At the GGA-PBE level, ZrNbGe2 (Immm) shows a density of 7.544 g/cm³, a mean distance to the nearest neighbour of 2.699 Å, a lattice constant a of 3.791 Å, a lattice constant b of 4.942 Å, a lattice constant c of 7.740 Å and a mean distance from the Nb site to its 10 nearest neighbours of 2.952 Å.

According to r²SCAN, InAlO3 (P63/mmc) (-0.75% biaxial strain in the (0001) plane) has a volume of 11 Å³ per atom.

According to PET-OMAD-S+D3(BJ) (machine-learned potential), ZnHgS₂ (P3m1, trigonal) (+1% equibiaxial strain in (101̄0), other strain components zero) has an energy relative to the unstrained cell of 2.205 meV/atom and a mean in-plane stress, positive in tension of 1.591 GPa.

According to DFT-LDA, TiMoSTe3 (P3m1) (on the lattice of WMoSTe3) has a density of states within about 0.2 eV of the Fermi level of 0.565 states/eV per atom.

According to GGA-PBEsol, RuBiO₃ (P4mm, tetragonal) has a density of states within about 0.2 eV of the Fermi level of 0.489 states/eV per atom.

At the GGA-PBE level, an ultrathin sheet of As₄Se₃S₃ (uniaxially strained by -1% along a shortest lattice vector) shows a lattice constant b of 11.75 Å, a mean distance to the nearest neighbour of 2.333 Å, a height between the outermost atoms of 2.775 Å, a shortest distance from As to its first shell of neighbours of 2.278 Å, a longest distance from As to its first shell of neighbours of 2.458 Å and a transverse strain in the plane of 0.230 %.

At the GGA-PBE level, Al₃Ir (C2/m, monoclinic) shows a volume of 15 Å³ per atom.

According to GGA-PBE, HZO (P4̄m2, tetragonal) (-1% equibiaxial strain in (001)) has a lowest optical phonon at the zone centre (negative if imaginary) of 79.90 cm⁻¹.

According to DFT-LDA, Zn₂Mg₆Te₇Se (Imm2, orthorhombic) has a hole mass (harmonic mean over directions) of 0.289 m_e.

At the MACE-MPA-0 (machine-learned potential) level, Sn₂CuPdNi₄ (R3̄m, rhombohedral) (remark: without LO-TO splitting) shows a highest zone-center phonon frequency of 202 cm⁻¹.

At the CHGNet 0.3.0 (machine-learned potential) level, GeSi₂N₄ (R3m, rhombohedral) (ε_[11̄00] = -1.2%, uniaxial) shows an energy relative to the unstrained cell of 1.353 meV/atom and a uniaxial stress, positive in tension of -3.897 GPa.

At the WC level, FeTiSr₂O₆ (Fm3̄m, cubic) (ε_[110] = +3%, uniaxial) (remark: doubtful) shows a net magnetic moment of 0.2 μB per atom.

According to rev-vdW-DF2, PbBeSTe (R3m, rhombohedral) has a lattice constant a of 3.413 Å, a lattice constant c of 27.49 Å, a density of 6.751 g/cm³, a mean distance to the nearest neighbour of 2.373 Å, a shortest distance from Pb to its first shell of neighbours of 2.822 Å and a longest distance from Pb to its first shell of neighbours of 2.822 Å.

According to PET-MAD-S 1.6 (machine-learned potential), ZrHf₄N₅ (R3̄m, rhombohedral) (at a pressure of 5 GPa) has a volume of 11 Å³ per atom.

At the r²SCAN level, BiPtHg (P4/nmm, tetragonal) (at a pressure of 1.5 GPa) shows a volume of 22 Å³ per atom.

At the DFT-LDA level, hexagonal close-packed nickel (at a pressure of 4.5 GPa) shows a density of states within about 0.2 eV of the Fermi level of 1.882 states/eV per atom, a spin polarisation near the Fermi level of -82.21 % and a largest spin moment on one atom of 0.611 μB. Measurements on Ni (Fm-3m) at ambient pressure find an ordered moment of 0.6 μB (for Ni, reduced to saturation at 0 K).

According to WC, Sn₂NiCu₄Ag (R3m, rhombohedral) (at a pressure of 2 GPa) has a volume of 14 Å³ per atom.

At the SevenNet-l3i5+D3(BJ) (machine-learned potential) level, AlGaAsSb (R3m, rhombohedral) (applied [11̄00]–[112̄0] shear of +3%) shows a lowest optical phonon at the zone centre (negative if imaginary) of 58.30 cm⁻¹.

At the r²SCAN level, GaCu₂Sr (R3̄m, rhombohedral) (ε_[0001] = +1%, uniaxial) shows a density of states within about 0.2 eV of the Fermi level of 0.444 states/eV per atom, a mean Fermi velocity of 6.635 10⁵ m/s, an energy relative to the unstrained cell of 0.566 meV/atom and a uniaxial stress, positive in tension of 0.979 GPa.

According to optB88-vdW, Pt₂SSe₃ (P3m1, trigonal) (remark: doubtful) has a density of states within about 0.2 eV of the Fermi level of 0.202 states/eV per atom.

At the r²SCAN level, Ga₄P₃As (Pm, monoclinic) shows a volume of 21 Å³ per atom.

At the SevenNet-l3i5+D3(BJ) (machine-learned potential) level, AlGa₂LuO₆ (Cm, monoclinic) (remark: doubtful: it relaxed to a cell whose proportions differ from the given one's by over 8%) shows a volume of 12 Å³ per atom.

At the MACE-MPA-0 (machine-learned potential) level, B1 scandium arsenide shows a volume of 21 Å³ per atom. In experiments on it, the volume is 20.39 Å³/atom (diffraction).

At the GGA-PBE level, Ge₅Sn (I4̄m2, tetragonal) shows a formation energy of 0.0 eV per atom.